SnCN2H5I3 (Amm2): theory against experiment

### Volume
| source | value | notes |
|---|---|---|
| LDA | 19.46 Å³/atom | calculated |
| PET-MAD-S 1.6 (machine-learned potential) | 21.37 Å³/atom | calculated |
| PBEsol+D3 | 19.56 Å³/atom | calculated |
| lab | 21.13 Å³/atom | 340 K, diffraction |